Calculated properties

monoclinic Mo6S38Se4W3 (C2) by HSE06+D3 → calculated minimum direct band gap 2.31 eV, calculated band gap with SOC 2.24 eV, calculated density 3.82 g/cm3, signed distance to the hull of all other phases (positive above) 51 meV/atom
hexagonal B15C24N13 (P-6) by hybrid DFT (HSE06) → calculated minimum direct band gap 0.99 eV
Mg2HgCdS4 (I-42m) by hybrid DFT (HSE06) → calculated minimum direct band gap 2.59 eV, calculated density 4.21 g/cm3, signed distance to the hull of all other phases (positive above) 14 meV/atom
orthorhombic Be3S2Se (Cmc21) by hybrid DFT (HSE06) → calculated minimum direct band gap 3.94 eV, calculated band gap with SOC 3.68 eV, calculated density 3.09 g/cm3, signed distance to the hull of all other phases (positive above) 23 meV/atom
cubic Ga2O3 (gallium oxide) (Ia-3) by hybrid DFT (HSE06) → calculated minimum direct band gap 4.45 eV, calculated density 6.27 g/cm3, signed distance to the hull of all other phases (positive above) 40 meV/atom; vs measured: Ga2O3 (α, R-3c): density 6.4 g/cm³; Ga2O3 (β, C2/m): smallest direct gap 4.9 eV (ARPES)
monoclinic O6SU (C2/m) by hybrid DFT (HSE06) → calculated minimum direct band gap 4.77 eV
Cu2SiS3 (P42/mnm) by hybrid DFT (HSE06) → calculated minimum direct band gap 2.91 eV; vs measured: Cu2SiS3 (Cc): band gap 2.56 eV (powder)
orthorhombic F7GaOZn3 (Imm2) by hybrid DFT (HSE06) → calculated minimum direct band gap 4.54 eV, calculated band gap with SOC 4.54 eV, calculated density 4.97 g/cm3, signed distance to the hull of all other phases (positive above) 41 meV/atom